Formation energy, by material and method

### Na2Se2 (P-62m)
| source | value | notes |
|---|---|---|
| PET-MAD-S 1.6 (machine-learned potential) | -0.982 eV/atom | calculated |
| HSE06 | -0.916 eV/atom | calculated |
| r2SCAN | -0.979 eV/atom | calculated |
| r²SCAN+rVV10 | -0.968 eV/atom | calculated |
| PBEsol | -0.797 eV/atom | calculated |
| experiment | -194.2 kJ/mol for NaSe, or -1.006 eV/atom | formation enthalpy |
| experiment | -46.4 kcal/mol for NaSe, or -1.01 eV/atom | formation enthalpy, 298 K |

### cubic Rb2SiF6
| source | value | notes |
|---|---|---|
| PBE | -3.144 eV/atom | calculated |
| HSE06 | -3.298 eV/atom | calculated |
| experiment | -2912 kJ/mol, or -3.353 eV/atom | formation enthalpy, 298.15 K, National Bureau of Standards evaluated thermochemical data |
| experiment | -2838 kJ/mol, or -3.268 eV/atom | formation enthalpy, single crystal, 298 K |
| experiment | -678.4 kcal/mol, or -3.269 eV/atom | formation enthalpy, 298 K |

### CaSO4 (Cmcm)
| source | value | notes |
|---|---|---|
| r2SCAN | -2.352 eV/atom | calculated |
| PBE | -2.183 eV/atom | calculated |
| experiment | -1432.7 kJ/mol, or -2.4748 eV/atom | formation enthalpy, anhydrous, 298 K |

### CNI (R3m)
| source | value | notes |
|---|---|---|
| r²SCAN+D3(BJ) | 0.425 eV/atom | calculated |
| r²SCAN+D3(BJ)+SOC | 0.429 eV/atom | calculated |
| LDA | 0.439 eV/atom | calculated |
| PET-MAD-S 1.6+D3(BJ) (machine-learned potential) | 0.416 eV/atom | calculated |
| HSE06+D3 | 0.614 eV/atom | calculated |
| rev-vdW-DF2 | 0.57 eV/atom | calculated |
| RPA@r²SCAN | 0.478 eV/atom | calculated |
| rVV10 | 0.314 eV/atom | calculated |
| experiment | 166.1 kJ/mol, or 0.5738 eV/atom | formation enthalpy, 298.15 K |
| experiment | 39.71 kcal/mol, or 0.574 eV/atom | formation enthalpy, 298 K |
| experiment | 164.8 kJ/mol, or 0.5693 eV/atom | formation enthalpy, solid-phase standard enthalpy of formation |
| experiment | 166.2 kJ/mol, or 0.5742 eV/atom | formation enthalpy, 298 K |

### Cu7In3 (P-1)
| source | value | notes |
|---|---|---|
| r2SCAN | -0.038 eV/atom | calculated |
| experiment | -85 kJ/mol, or -0.0881 eV/atom | formation enthalpy, δ |

### CsCl-type PrMg
| source | value | notes |
|---|---|---|
| r2SCAN | -0.129 eV/atom | calculated |
| experiment | -34.3 kJ/mol, or -0.178 eV/atom | formation enthalpy |

### B2 CoAl
| source | value | notes |
|---|---|---|
| revTPSS | -0.609 eV/atom | calculated |
| optB86b-vdW | -0.604 eV/atom | calculated |
| r2SCAN | -0.537 eV/atom | calculated |
| rev-vdW-DF2 | -0.63 eV/atom | calculated |
| PBEsol | -0.62 eV/atom | calculated |
| LDA | -0.675 eV/atom | calculated |
| PBE+D3 | -0.65 eV/atom | calculated |
| PBE0 | -0.526 eV/atom | calculated |
| experiment | -113 kJ/mol, or -0.585 eV/atom | formation enthalpy |
| experiment | -26.4 kcal/mol, or -0.572 eV/atom | formation enthalpy, 298 K |
| experiment | -110 kJ/mol, or -0.56 eV/atom | formation enthalpy |
| experiment | -108 kJ/mol, or -0.561 eV per atom | formation enthalpy, give or take 0.03, by calorimetry, though another measurement gave -0.694 eV |

### CaF2 (Fm-3m)
| source | value | notes |
|---|---|---|
| PBE | -3.931 eV/atom | calculated |
| optB86b-vdW | -4.112 eV/atom | calculated |
| PBE0 | -4.096 eV/atom | calculated |
| r2SCAN | -4.245 eV/atom | calculated |
| PBE+D3 | -3.993 eV/atom | calculated |
| PBEsol | -3.956 eV/atom | calculated |
| RPA@r²SCAN | -4.193 eV/atom | calculated |
| LDA | -4.218 eV/atom | calculated |
| experiment | -1220 kJ/mol, or -4.215 eV/atom | formation enthalpy, 298 K |

### tysonite LaF3 (P-3c1)
| source | value | notes |
|---|---|---|
| r²SCAN+rVV10 | -4.559 eV/atom | calculated |
| r2SCAN | -4.508 eV/atom | calculated |
| experiment | -421 kcal/mol, or -4.56 eV/atom | formation enthalpy, 298 K |
| experiment | -1700 kJ/mol, or -4.405 eV/atom | formation enthalpy, hexagonal, 298 K |
| experiment | -405 kcal/mol, or -4.39 eV/atom | formation enthalpy, 298 K |

### Ba(ClO3)2·H2O (C2/c)
| source | value | notes |
|---|---|---|
| r²SCAN+D4 | -0.963 eV/atom | calculated |
| MACE-MPA-0 (machine-learned potential) | -1.043 eV/atom | calculated |
| r²SCAN+rVV10 | -0.982 eV/atom | calculated |
| PBEsol | -0.954 eV/atom | calculated |
| HSE06 | -0.831 eV/atom | calculated |
| the RPA on formation and cohesion (on r²SCAN's orbitals) | -0.85 eV/atom | calculated |
| r2SCAN | -0.921 eV/atom | calculated |
| experiment | -1069 kJ/mol for Ba(ClO3)2(H2O), or -0.92329 eV/atom | formation enthalpy, 298 K |
| experiment | -1048 kJ/mol for Ba(ClO3)2(H2O), or -0.9051 eV/atom | formation enthalpy, monoclinic |

### ThRu2 (Fd-3m)
| source | value | notes |
|---|---|---|
| PET-OMat-S (machine-learned potential) | -0.285 eV/atom | calculated |
| MACE-MPA-0 (machine-learned potential) | -0.315 eV/atom | calculated |
| PBE | -0.293 eV/atom | calculated |
| r2SCAN | -0.302 eV/atom | calculated |
| PBEsol | -0.277 eV/atom | calculated |
| the RPA on formation and cohesion (on r²SCAN's orbitals) | -0.22 eV/atom | calculated |
| r²SCAN+rVV10 | -0.304 eV/atom | calculated |
| LDA | -0.267 eV/atom | calculated |
| experiment | -86.5 kJ/mol, or -0.299 eV per atom | formation enthalpy, give or take 0.017, by direct synthesis calorimetry |

### tetragonal YOCl (P4/nmm)
| source | value | notes |
|---|---|---|
| GAM | -2.761 eV/atom | calculated |
| PBEsol | -3.209 eV/atom | calculated |
| PBE | -3.096 eV/atom | calculated |
| r2SCAN | -3.425 eV/atom | calculated |
| vdW-DF3-opt2 | -3.36 eV/atom | calculated |
| r²SCAN+rVV10 | -3.51 eV/atom | calculated |
| r²SCAN+D4 | -3.49 eV/atom | calculated |
| HSE06 | -3.249 eV/atom | calculated |
| experiment | -1005 kJ/mol, or -3.472 eV/atom | formation enthalpy, powder, 298 K, solution calorimetry in 4 N HCl |
| experiment | -1020 kJ/mol, or -3.53 eV/atom | formation enthalpy, powder, 298 K, oxide melt drop solution calorimetry |